{"formula": "yttrium orthotantalate", "sg": "P4̄m2", "xc": "GGA-PBE", "remark": "doubtful: it includes the strain energy of another functional's geometry", "enthalpy of formation [eV per atom]": -3.05, "expt.": "YTaO4 (M' monoclinic, P2/c): formation enthalpy = -2067 kJ/mol, or -3.571 eV/atom (powder, 298 K, oxide melt solution calorimetry with literature oxide enthalpies)"}
{"formula": "cobaltous chloride", "case": "freestanding sheet, biaxial in-plane strain ε = +2.4%", "xc": "GGA-PBE", "VBM depth below vacuum [eV]": 6.43}